First-principles data

Measurements on KI (Fm-3m) find an electron affinity of 1.1 eV. Calculations on the (001) surface plane of rocksalt KI (18.0-Å-thick slab) with PBE yield an E$_{vac}$ − E$_{CBM}$ of 1.83 eV.
Calculations on YThNi$_4$B$_4$C$_2$ (Cmmm, No. 65) with AM05 (remark: doubtful: it includes the strain energy of another functional's geometry) yield an enthalpy of mixing ΔH$_{mix}$ from the I4/mmm end members ThNi$_2$B$_2$C and YNi$_2$B$_2$C of 8.278 meV atom⁻¹.
With MACE-MPA-0 (machine-learned potential), we obtain for BaAg2Ga (R-3m) a V/N of 27.4 Å3/atom.
Experiment gives YIn3 (Pm-3m) a volume of 24.33 Å³/atom (diffraction). With PBE, we obtain for AuCu3-type YIn3 (Pm-3m) a V/N of 25.2 Å3/atom.
Calculations on the point defect $\mathrm{Va_{N}}^{0}$ in Li$_3$N (P6/mmm, No. 191) (in the nitrogen-rich limit, using a cell of 32 atoms) with SevenNet-0+D3(BJ) (machine-learned potential) yield an E$_f$ of 2.65 eV.
Calculations on the point defect $\mathrm{Ge_{Si}}$ (site 2 of 2) in Pd$_2$Si (P31m, No. 157) (substitution level 1/9) with PBE+rVV10L yield a DOS near E$_F$ (about ±0.4 eV) of 0.224 states/eV per atom.
With r2SCAN, we obtain for the (001) surface plane of orthorhombic BaCl$_2$ (Pnma, No. 62) (9.4-Å-thick slab) an E$_{vac}$ − E$_{CBM}$ of 1.16 eV.
With r2SCAN, we obtain for Nb$_3$Bi (Pm-3n, No. 223) a DOS near E$_F$ (about ±0.4 eV) of 0.510 states/eV per atom, a polycrystalline shear modulus in the Voigt-Reuss-Hill approximation of 71.96 GPa, a Hill-averaged Young's modulus of 188.9 GPa, a c$_{11}$ of 307.6 GPa, a c$_{12}$ of 98.15 GPa and a c$_{44}$ of 55.76 GPa.
As measured, HfTe2 (P-3m1) has a = 3.949, c = 6.651 Å (octahedral coordination). Calculations on HfTe$_2$ (P-3m1, No. 164) with PBE+D3(BJ) yield a lattice parameter along the a axis of 3.882 angstrom, a cell parameter along the c axis of 6.560 angstrom, a volumetric mass density of 8.411 g/cm³, an average distance from each atom to its closest neighbor of 2.870 angstrom and an average spacing between adjacent layers of 6.560 angstrom.
Calculations on the (100) surface plane of orthorhombic NiGe (10.5-Å-thick slab) with PBE yield a calculated E$_g$ of 0.00 eV.
Calculations on a two-dimensional structure of ordered Hf$_{0.8}$Zr$_{0.2}$Se$_2$ (C2/m, No. 12) (number of layers: 1) with r²SCAN+D3(BJ) yield a hole effective mass m$_h$* harmonically averaged over directions of 0.197 m_e.
Calculations on the point defect $\mathrm{Ta_{Hf}}$ (site 1 of 2) in Hf$_2$Si$_3$C$_5$ (Cm, No. 8) (substitution level 1/6) with WC (remark: doubtful: it includes the strain energy of another functional's geometry) yield a substitutional energy of 0.45 eV.
With revPBE+D3(BJ), we obtain for a neutral Ga vacancy in In3GaSe4 (P3m1) (32-atom cell) (remark: doubtful: the moment doesn't fit the electron count, so bands are partly filled on this k-mesh) a total spin magnetic moment of the cell of 0.787 Bohr magnetons and a maximum spin magnetic moment on a single atom of 0.113 Bohr magnetons.
With MACE-MPA-0 (machine-learned potential), we obtain for the point defect $\mathrm{O_{i}}^{0}$ in Ta$_2$NbN$_3$ (P-62c, No. 190) (36-atom supercell, referenced to the pure elements) an E$_f$ of -2.20 eV.
With PBE+D3(BJ), we obtain for H8AsPF2 (Cm) an enthalpy of mixing ΔH$_{mix}$ from the P63mc end members H$_4$PF and H$_4$AsF of 0.176 meV atom⁻¹.
With PBE, we obtain for the point defect $\mathrm{N_{O}}$ (site 2 of 3) in NaH$_2$AlCO$_5$ (Imma, No. 74) (substitution level 1/20) a total spin magnetic moment of the cell of 1 Bohr magnetons and a maximum spin magnetic moment on a single atom of 0.703 Bohr magnetons.
In the lab, bulk SiC (3C, F-43m) shows a smallest direct gap of 6.0 eV (298 K). With PBE, we obtain for the (110) surface of 3C-SiC (F-43m) (13.9 Å film, hydrogen-capped) a calculated lowest direct bandgap of 1.748 eV.
With MACE-MPA-0 (machine-learned potential), we obtain for double perovskite Cs$_2$AgInBr$_6$ a formation energy from the elements of -1.32 eV per atom.
With PBE0@PBE, we obtain for a two-dimensional structure of ordered Hf$_{0.75}$Zr$_{0.25}$S$_2$ (P-3m1, No. 164) (2-layer-thick film) a calculated lowest direct bandgap of 2.687 eV.
With PBE+D3(BJ), we obtain for the point defect $\mathrm{As_{Se}}$ in 2H-WSe$_2$ (P6$_3$/mmc, No. 194) (1-in-16 doping, with -0.5% equibiaxial strain parallel to (0001)) (remark: doubtful) a total spin magnetic moment of the cell of 0.222 Bohr magnetons and a maximum spin magnetic moment on a single atom of 0.025 Bohr magnetons.
Calculations on the (10-10) surface plane of CsNiCl3-type CsCdBr$_3$ (19.8-Å-thick slab) with r2SCAN yield a specific surface energy of 0.10 J/m^2.
With PBEsol, we obtain for HfTi$_2$N$_2$O (I4mm, No. 107) a V/N of 10.2 Å3/atom.
Calculations on VSb$_2$ (I4/mcm, No. 140) with PBEsol yield a calculated E$_g$ of 0.00 eV.
With MACE-MPA-0 (machine-learned potential), we obtain for the (0001) surface plane of Sc$_2$O$_3$ (R-3c, No. 167) (7.2-Å-thick slab) a specific surface energy of 1.24 J/m^2.
Calculations on the (11-20) surface plane of InGaPSb (R3m, No. 160) (8.6-Å-thick slab) with PBE yield an E$_{vac}$ − E$_{VBM}$ of 4.80 eV.
Experimentally, BiI3 (R-3) has an ionisation energy of 6.3 eV (film, ultraviolet photoelectron spectroscopy). With HSE06+D3(BJ), we obtain for a two-dimensional structure of rhombohedral BiI$_3$ (R-3, No. 148) (2-layer-thick film) an E$_{vac}$ − E$_{VBM}$ of 6.96 eV.
With PBEsol, we obtain for the point defect $\mathrm{As_{P}}$ in BaIr$_2$P$_2$ (I4/mmm, No. 139) (doped with 25% arsenic) a DOS near E$_F$ (about ±0.4 eV) of 0.437 states/eV per atom.
Calculations on C substituting for N in LiH2N (C2) (1 in 8) with PBEsol yield a calculated largest energy gap near the Fermi level of 1.449 eV and a calculated HOMO-LUMO energy gap ΔE$_{HL}$ of 1.270 eV.
Calculations on a (001)-oriented slab of CaCl$_2$ (thickness ~10 Å, Mg replacing the outermost Ca atoms) with LDA yield a calculated E$_g$ of 4.80 eV.
When Hg (P21/c) is measured, the volume is 45.13 Å³/atom (diffraction). With PBE, we obtain for bcc Hg a V/N of 29.4 Å3/atom.
Calculations on BiScSe2Te (R3m) with rVV10 yield a calculated E$_g$ of 0.68 eV.
With PBEsol, we obtain for TiRu$_3$O$_8$ (Cmmm, No. 65) a lattice parameter along the a axis of 6.541 angstrom, a cell parameter along the b axis of 6.556 angstrom and a cell parameter along the c axis of 5.812 angstrom.